crystal  symmetry  case  theory  remark  result  experiment
LaPdZn2  R3m  -  SevenNet-l3i5 (machine-learned potential)  -  c44 11.97 GPa; ν_VRH 0.397; longitudinal wave velocity of the polycrystalline aggregate 3.491 km s⁻¹; vt (polycrystal) 1.441 km s⁻¹; Debye temperature (elastic) 175.5 K  -
TiVI6  P-31m  -  DFT (r2SCAN)  not the ground state; doubtful: it includes the strain energy of another functional's geometry  ΔHf -1.0 eV/atom  -
Ra4TeSeF4  Cmmm  -  DFT (PBEsol)  -  electron band mass 0.23 m₀  -
FrRbAg2TeSe  C2/m  -  SG4  -  highest phonon frequency at q = 0 for the cell used in the calculation 166.0 cm^-1  -
GaSe2  P-1  -  HSE06+D3(BJ)  -  volume 24 Å³/atom  -
1T-PtSe2  P-3m1  -  vdW-DF2  -  volume 25 Å³/atom  volume = 20.18 Å³/atom (diffraction)
tantalum phosphide  I41md  -2.4% uniaxial strain along [110], other dimensions held  SG4  without LO-TO splitting  maximum zone-center phonon frequency (no LO-TO splitting) 422 cm^-1  unstrained TaP (I41md): highest zone-centre phonon = 411 cm⁻¹ (single crystal, Raman at room temperature)
BaTeWO6  P3  -  DFT (LDA)  -  average ε∞ 4.327; orientationally averaged refractive index in the long-wavelength limit 2.080; birefringence (ne − no) -0.434  -
RhCu2Al4  Cmmm  -  PET-OMAD-S (machine-learned potential)  -  B0 126 GPa  -
KNa2BN2  I4/mmm  -  PBEsol+D3(BJ)  -  volume 15 Å³/atom  -
molybdenum  Fd-3m  -  DFT (PBEsol)  -  average DOS within approximately ±0.2 eV of the Fermi level 1.396 states/eV per atom; ħω_p (directional average) 3.314 eV; direction-averaged ρλ 8.941 10⁻¹⁶ Ω m²  Mo (Im-3m): plasma energy = 7.5 eV, product of resistivity and mean free path = 6.2 10⁻¹⁶ Ω m² (film, 295 K, by Fuchs' model, Fuchs-Sondheimer fit of resistivity against thickness)
Zr2WNi  P4/mmm  -  HSEsol  without LO-TO splitting  maximum zone-center phonon frequency (no LO-TO splitting) 249 cm^-1  -